Simulation summary

## orthorhombic H$_2$KO$_4$P
hybrid DFT (HSE06) results
theoretical band gap: 7.42 eV
measured: H2KO4P (tetragonal paraelectric, I-42d): band gap = 7.6 eV

## AgBa$_4$O$_{12}$Sb$_3$ [Im$\bar{3}$m, no. 229]
hybrid DFT (HSE06) results
theoretical band gap: 1.25 eV

## C9H13N3OSSn [P21]
hybrid DFT (HSE06) results
theoretical band gap: 3.03 eV

## LaCoRuSi2 [I-4m2]
hybrid DFT (HSE06) results
theoretical band gap: 0.00 eV

## NpRbTe$_3$Zn [Cmcm, no. 63]
hybrid DFT (HSE06) results
theoretical band gap: 1.46 eV

## Br$_2$FTlV [P4/mmm, no. 123]
hybrid DFT (HSE06) results
theoretical band gap: 2.06 eV

## Li$_3$Te$_4$U [P2/c, no. 13]
hybrid DFT (HSE06) results
theoretical band gap: 0.83 eV

## BaI$_4$Yb [P2/m, no. 10]
hybrid DFT (HSE06) results
theoretical band gap: 2.79 eV

## Ba$_6$F$_{26}$Ni$_7$ [Immm, no. 71]
hybrid DFT (HSE06) results
theoretical band gap: 5.91 eV

## EuGaRbTe$_3$ [Cmcm, no. 63]
hybrid DFT (HSE06) results
theoretical band gap: 0.51 eV

## Br$_8$Ga$_2$KPa [P2/m, no. 10]
hybrid DFT (HSE06) results
theoretical band gap: 1.65 eV

## C$_{20}$H$_{10}$Cl$_2$N$_2$ [C2/c, no. 15]
hybrid DFT (HSE06) results
theoretical band gap: 2.34 eV